SrMgNi4O8 (I-4m2, tetragonal), ferromagnetic; DFT-PBEsol; lattice parameter a: 5.485 Å; lattice parameter c: 11.30 Å; mass density: 4.636 g/cm³; mean nearest-neighbor separation: 1.891 Å
Ga2AlN3 (P3m1, trigonal); PW91; directionally averaged hole effective mass (harmonic mean): 0.463 m0
Sn2SeTe, sheet, +2% biaxial strain in its plane; DFT-PBEsol (remark: doubtful: the k-points may have missed a band edge, or a crossing of bands); electron effective mass m*: 0.09 m0
Zr2FeSe2S2 (Cm, monoclinic), ε_biax = -0.5% in the (001) plane; SevenNet-l3i5+D3(BJ) (machine-learned potential); strain energy: 0.414 meV per atom; average in-plane stress (σxx + σyy)/2 (tensile > 0): -0.665 GPa
2H-AlN, [0001]–[11-20] shear strain: +2.4%; MEAM (force field); strain energy: 1.290 meV per atom; tangential stress: 1.644 GPa
diamond (C), ε_biax = +3% in the (001) plane; DFT-PBEsol; average volume per atom: 5.9 Å³/atom; vs experimental value: unstrained C (Fd-3m): volume 5.67 Å³/atom (323 K, diffraction)
Zr2CrB2 (P4/mbm, tetragonal), ferromagnetic; DFT-PBE; lattice parameter a: 6.208 Å; lattice parameter c: 3.409 Å; mass density: 6.473 g/cm³; mean nearest-neighbor separation: 2.243 Å
Cr2S3 (R-3, rhombohedral); DFT (LDA); average volume per atom: 14.8 Å³/atom
WTa3S2Se6 (P3m1); rVV10; calculated VBM–CBM gap: 0.00 eV
BaSrSnZrO6 (Pmmm, orthorhombic); SevenNet-0 (machine-learned potential); ΔHf: -2.75 eV/atom
BaPbZr2O6 (Amm2, orthorhombic), ε_biax = +3% in the (001) plane; DFT-PBEsol; electron effective mass m*: 0.77 m0
Ag5InPO6 (P312, trigonal); MACE-MPA-0 (machine-learned potential); elastic constant C44: 22.71 GPa
Co4Pd (Cmcm); MEAM (force field); lowest ω_opt(Γ) (< 0 if imaginary): 127.3 cm^-1
ordered W0.75Mo0.25O3 (Cm, monoclinic), -2.4% [100] uniaxial strain; PET-OMat-S (machine-learned potential); average volume per atom: 14.3 Å³/atom
Sn4Si4C5Ge3 (Pm, monoclinic), ε_biax = -0.75% in the (100) plane; r2SCAN+rVV10; calculated VBM–CBM gap: 0.00 eV
YPb2TaO6 (Pmm2, orthorhombic); HSEsol; calculated VBM–CBM gap: 3.00 eV
Li2GeTeO6 (R3, rhombohedral); LAK; directionally averaged hole effective mass (harmonic mean): 2.112 m0
CoNiCuAl (P4mm, tetragonal), using the IrNiCuAl cell parameters; DFT-PBE; D(E) averaged from about 0.2 eV below to about 0.2 eV above EF: 0.899 states/eV per atom; degree of spin polarisation around EF: -54.12 %; maximum site-projected spin moment: 1.635 μ_B
B1 InSb; DFT-r2SCAN; D(E) averaged from about 0.2 eV below to about 0.2 eV above EF: 0.611 states/eV per atom; mean Fermi velocity ⟨vF⟩: 9.771 10⁵ m/s
BAs (P6_3/mmc, hexagonal), ε_biax = -0.5% in the (0001) plane; GFN1-xTB (tight binding); strain energy: 1.519 meV per atom; average in-plane stress (σxx + σyy)/2 (tensile > 0): -2.898 GPa
Al2PAs (R3m), on the lattice of Ga2PAs; DFT-PBEsol; arithmetic mean of the Voigt and Reuss shear moduli: 42.56 GPa; modulus of elasticity (Hill average): 109.3 GPa; elastic constant C11: 149.8 GPa; elastic constant C12: 56.21 GPa; elastic constant C13: 46.87 GPa
wurtzite Si0.5Ge0.5, 2 GPa; DFT-PBEsol; average volume per atom: 20.7 Å³/atom
TaV2MoO6 (R3, rhombohedral), -0.5% [0001] uniaxial strain; DFT-PBEsol; calculated VBM–CBM gap: 0.00 eV
ordered GaP0.5As0.5 (P-4m2, tetragonal); GFN1-xTB (tight binding); incompressibility: 63 GPa